Simulation summary

Ga$_{2}$NSb in #26 (+1.2% uniaxial strain along [100]) was studied in r2SCAN, where its a-axis length equals 3.738 Å, its cell parameter along the b axis equals 6.586 Å, its length of lattice vector c equals 6.114 Å, its D$_{calc}$ equals 6.072 g/cm3, its average nearest-neighbour interatomic distance equals 2.165 Å and its distance from antimony to the closest atom in its first coordination shell equals 2.602 Å. Within r2SCAN, Ga5P4As in I-4m2 is found to have a ΔE$_{f}$ of -0.51 eV per atom. MgZnTe$_{2}$ in #115 was studied in PBEsol, where its mean atomic volume equals 30.5 Å³ per atom. As measured, ScCu (Pm-3m) has a volume of 17.26 Å³/atom (diffraction). Within LDA, B2 ScCu in Pm-3m is found to have a mean atomic volume of 15.9 Å³ per atom. Within HSE06, TiNb$_{2}$Ga in #123 is found to have a calculated energy gap of 0.00 eV. Heusler MnCo$_{2}$Ge (at 7.5 GPa) was studied in PET-OMat-S (machine-learned potential), where its mean atomic volume equals 11.4 Å³ per atom. NaInCl$_{4}$ in #82 was studied in PBEsol, where its ΔE$_{f}$ equals -1.34 eV per atom. Cd$_{5}$SSe$_{4}$ in #82 was studied in BEEF-vdW, where its ΔE$_{f}$ equals -0.63 eV per atom. MgHg$_{4}$SeTe$_{4}$ in #44 was studied in PBEsol, where its G$_{VRH}$ equals 13.62 GPa, its Hill-averaged Young's modulus equals 36.88 GPa, its ν$_{H}$ equals 0.354, its longitudinal wave speed c$_{L}$ in a polycrystal equals 2.905 km s⁻¹, its v$_{t}$ (polycrystal) equals 1.379 km s⁻¹ and its elastic Debye temperature θ$_{D}$ equals 144.2 K. Within rVV10, Hf$_{2}$TiTe$_{6}$ in #164 (+2% biaxial strain in the (0001) plane) is found to have a mean density of states in a window of roughly ±0.2 eV centred on E$_{F}$ of 0.398 states/eV per atom, an E$_{strain}$ of 6.519 meV atom⁻¹ and an average in-plane normal stress (+ tensile, − compressive) of 1.646 GPa. Within r2SCAN, CaRuO4 in I41/a (+1% biaxial strain in the (001) plane, other dimensions held) is found to have a maximum local spin moment of 0.906 Bohr magnetons, an E$_{strain}$ of 1.697 meV atom⁻¹ and an average in-plane normal stress (+ tensile, − compressive) of 2.054 GPa. inverse perovskite Ti$_{3}$InC was studied in r2SCAN, where its mean atomic volume equals 15.2 Å³ per atom.